r2SCAN gives Ce2Rh2In (space group P4/mbm) a shear modulus of 29.1 GPa and a Young's modulus of 79 GPa.
r²SCAN+rVV10 predicts that CsH3 (space group R3m) has an energy of formation of -0.1 eV/atom.
r²SCAN+U gives BaHgCrF4 (space group P4/nmm) a largest atomic moment of 2.95 μB, a magnetisation of 0.00 T and a lead of parallel spins over the best other order of -3 meV per magnetic atom.
r2SCAN predicts that CaMgH4 (space group Cmc2_1) has a volume of 11 Å³/atom.
HSE06 predicts that K2Mg2BiSb (space group P4/nmm) has a calculated band gap of 1.3 eV.
r²SCAN+rVV10 predicts that Mg8O7(OH)2 (space group R-3m) has a shear modulus of 98 GPa and a Young's modulus of 233 GPa.
GW (G₀W₀@r²SCAN) predicts that Na2AuP (space group Cmcm) (start: r²SCAN) has a calculated band gap of 0.9 eV.
r2SCAN gives ordered Ge0.5Si0.5C (space group I-42d) a volume of 11 Å³/atom.
Experiment gives MnSO4 (Cmcm) a volume of 12.09 Å³/atom (diffraction). r²SCAN+U predicts that MnSO4 (space group Cmcm) has a volume of 12 Å³/atom.
PBE predicts that Ga2Zr4NbN3 (space group R3m) has a net moment of 0.0 μB/atom.
r²SCAN+rVV10 predicts that PbCdSe2 (space group Pnma) has a density of 7.31 g/cm³, an energy above competing phases of 58 meV/atom and a cohesive energy of 3.10 eV/atom.
r²SCAN+U gives Rb2Fe5O9 (space group P-3m1) an energy of formation of -1.7 eV/atom.
constrained RPA (on PBEsol's bands without spin) gives Cu3Mg(OH)6Cl2 (space group R-3m) a repulsion U in the frontier d bands by constrained RPA of 2.6 eV, a ratio U/W of the frontier d bands by constrained RPA of 2.16 and a ratio of the cost of moving an electron between two ions to its orbitals' spread by hopping of 1.95.
TASK predicts that CaYAlO4 (space group P4/nmm) has a calculated excess of the least direct gap over the band gap in TASK of 0.39 eV.
HSE06 gives Li5AlS4 (space group P2_1/m) a calculated least direct gap of 4.87 eV.
Experiment gives LiRhTiO4 (spinel, Fd-3m) a density of 4.94 g/cm³ (X-ray). r2SCAN gives LiRhTiO4 (space group Imma) a density of 4.98 g/cm³, an energy above competing phases of -3 meV/atom and a cohesive energy of 5.56 eV/atom.
r2SCAN gives SrSiN2 (space group I-42d) an energy of formation of -1.3 eV/atom.
In experiments on SnNb2O6 (C2/c), the band gap is 2.4 eV. r2SCAN gives SnNb2O6 (space group C2/c) a calculated band gap of 1.9 eV.
r²SCANh gives RbLiLu2O4 (space group Amm2) a volume of 15 Å³/atom.
r2SCAN predicts that P4O8 (space group C2/c) has a volume of 14 Å³/atom.
r²SCAN+rVV10 gives CsAgF6 (space group R-3) an energy to give off F2 of 0.77 eV per molecule and a mass that the first step gives off as F2 of 10.7 %.
r2SCAN predicts that HfPtAl (space group Pnma) has a volume of 17 Å³/atom.
derived from diffusion Monte Carlo on cohesion (with LDA's fixed nodes, against r²SCAN+rVV10) gives ScHSe (space group P-6m2) a lowering of the cohesive energy by diffusion Monte Carlo of 0.21 eV per atom.
PBE gives SrGaSiH (space group P3m1) an energy of formation of -0.4 eV/atom.
PBE+U predicts that CoMnO3 (space group C2/m) has a density of 4.95 g/cm³ and a states at Fermi level of 0.20 per eV per atom.
PBE predicts that Ta4VGe3B (space group Cmcm) has a volume of 15 Å³/atom.
r²SCAN+rVV10 gives Rb3Au3PbTe (space group R3m) a density of 7.53 g/cm³, an energy above competing phases of 104 meV/atom and a cohesive energy of 2.92 eV/atom.
r2SCAN predicts that ThAsN (space group P4/nmm) has a volume of 21 Å³/atom.
r2SCAN gives W3Re3Si2N6 (space group P3m1) an energy of formation of -0.6 eV/atom.
r²SCAN+rVV10 gives ordered CaTe0.5Se0.5 (space group P4/nmm) a calculated band gap of 2.0 eV.
r2SCAN predicts that TlTiF4 (space group Imma) has a density of 5.15 g/cm³, an energy above competing phases of 51 meV/atom and a cohesive energy of 4.78 eV/atom.
When NiS2 (Pa-3) is measured, the volume is 15.24 Å³/atom (135 K, diffraction). HSE06+D3 predicts that NiS2 (space group Pnnm) has a volume of 15 Å³/atom.